Task: estimate the r2SCAN+U, scaled to measurement result for Mg3BN3 (P63/mmc).
Answer: energy of Mn²⁺'s emission from r2SCAN+U 2.23 eV

Q: What does r2SCAN meta-GGA give for Nb3Ga2B4 (Immm)?
A: The theoretical band gap is 0.00 eV.

Task: estimate the r2SCAN meta-GGA result for MgMoO4 (Cmcm).
Answer: volume 13.1 Å³ per atom
In experiments on MgMoO4 (C2/m), the volume is 13.23 Å³/atom (293 K, diffraction).

Task: estimate the r2SCAN meta-GGA result for GdBi3O6 (Ia-3) (remark: the magnetic order is undecided).
Answer: largest atomic moment 6.87 μB, magnetisation 0.49 T and lead of parallel spins over the best other order -0.1 meV per magnetic atom

Q: What does DFT (PBEsol) give for CsLi2Au4 (P4/mmm)?
A: The volume is 21.3 Å³ per atom.

Q: What does r2SCAN meta-GGA give for Y2AuAl (Fm-3m)?
A: The theoretical band gap is 0.00 eV.

Task: estimate the r2SCAN meta-GGA result for YCuMg3S5 (C2/m).
Answer: energy above competing phases 35 meV/atom

Q: What does r2SCAN meta-GGA give for the (112) surface of Co6GeSi (P4/mmm) (remark: on (112), next to Co)?
A: The barrier to splitting adsorbed H2O in r2SCAN is 0.79 eV, the barrier to splitting gaseous H2O in r2SCAN is 0.37 eV, the energy of H2O's fragments side by side in r2SCAN is -1.04 eV and the transition-state energy for splitting H2O in r2SCAN is 0.37 eV.

Q: What does rev-vdW-DF2 give for NbMoSe (P4/nmm)?
A: The net magnetic moment is 0.00 μB per atom.

Task: estimate the r2SCAN meta-GGA result for ScTa2C3 (P-3m1).
Answer: bulk modulus 273 GPa

Task: estimate the r2SCAN+U result for ordered Mg1.5Cd0.5VF6 (Cmm2).
Answer: shear modulus 38 GPa and Young's modulus 101 GPa

Task: estimate the HSE06 hybrid DFT result for CoNi2Bi2S2 (I212121).
Answer: theoretical band gap 0.00 eV

Q: What does r2SCAN meta-GGA give for the (001) surface of TbIr2P (P21/c)?
A: The work function is 2.58 eV.

Q: What does r2SCAN+rVV10 give for Rb2LiAlAs2 (Ibam)?
A: The density is 3.73 g/cm³, the energy above competing phases is -65 meV/atom and the cohesive energy is 2.97 eV/atom.

Task: estimate the r2SCAN meta-GGA result for Li2SrBr4 (101) (P-1).
Answer: surface energy 0.18 J/m²

Q: What does r2SCAN meta-GGA give for Co2AlSi3 (211) (Pn-3m) (NM calculation)?
A: The surface energy is 2.02 J/m².

Task: estimate the r2SCAN meta-GGA result for the (100) surface of Ac3SiS2 (Pmma).
Answer: surface energy 0.62 J/m²

Task: estimate the HSE06 hybrid DFT result for LuYS3 (Pnma).
Answer: theoretical least direct gap 3.41 eV and theoretical band gap with spin-orbit coupling 3.03 eV

Task: estimate the r2SCAN+U result for ordered Ba1.75Ca0.25CuIrO6 (P2).
Answer: largest atomic moment 1.10 μB, magnetisation 0.00 T and lead of parallel spins over the best other order -25 meV per magnetic atom

Task: estimate the r2SCAN meta-GGA result for hexagonal WC (P-6m2).
Answer: density 15.61 g/cm³, energy above competing phases -172 meV/atom, cohesive energy 7.97 eV/atom and states at Fermi level 0.14 per eV per atom
When WC (P-6m2) is measured, the density is 15.72 g/cm³ (hexagonal) and the cohesive energy is 8.31 eV per atom (hexagonal, atomization energy from thermochemical data at 298 K).

Task: estimate the r2SCAN meta-GGA result for HfGa2 (I41/amd).
Answer: formation energy -0.51 eV per atom

Q: What does r2SCAN+rVV10 give for Cs4PdTe2Cl2 (110) (Cmmm) (another termination) (remark: may be polar)?
A: The surface energy is 0.40 J/m².

Task: estimate the r2SCAN meta-GGA result for ScTi5N6 (C2/m).
Answer: density 5.23 g/cm³, energy above competing phases 9 meV/atom, cohesive energy 6.66 eV/atom and states at Fermi level 0.36 per eV per atom

Q: What does r2SCAN meta-GGA give for breithauptite (NiSb)?
A: The density is 8.75 g/cm³, the energy above competing phases is -76 meV/atom, the cohesive energy is 3.85 eV/atom and the states at Fermi level is 0.43 per eV per atom.
In the lab, it shows a density of 8.639 g/cm³ (breithauptite, X-ray density).

Task: estimate the r2SCAN meta-GGA result for Ba3Pb2O7 (P42/mnm).
Answer: net magnetic moment 0.00 μB per atom

Task: estimate the r2SCAN meta-GGA result for Hf2Ta4Rh7Sb6As (P1).
Answer: volume 20.3 Å³ per atom

Q: What does DFT (PBEsol) give for CaYNiGa3 (P-4m2)?
A: The volume is 19.9 Å³ per atom.

Q: What does r2SCAN meta-GGA give for PtCu3 (111) (Pm-3m)?
A: The work function is 4.98 eV.

Q: What does r2SCAN meta-GGA give for Ca4Lu2O7 (Cmcm)?
A: The formation energy is -3.43 eV per atom.

Task: estimate the r2SCAN+D4 result for GaSe2 (P-1).
Answer: bulk modulus 22 GPa

Q: What does r2SCAN+U+rVV10 give for Cu4O3(O2) (C2)?
A: The density is 6.16 g/cm³ and the energy above competing phases is 82 meV/atom.

Task: estimate the r2SCANh result for Li11CuZr4Nb4Te8O48 (P1).
Answer: theoretical band gap with spin-orbit coupling 1.44 eV and density 5.31 g/cm³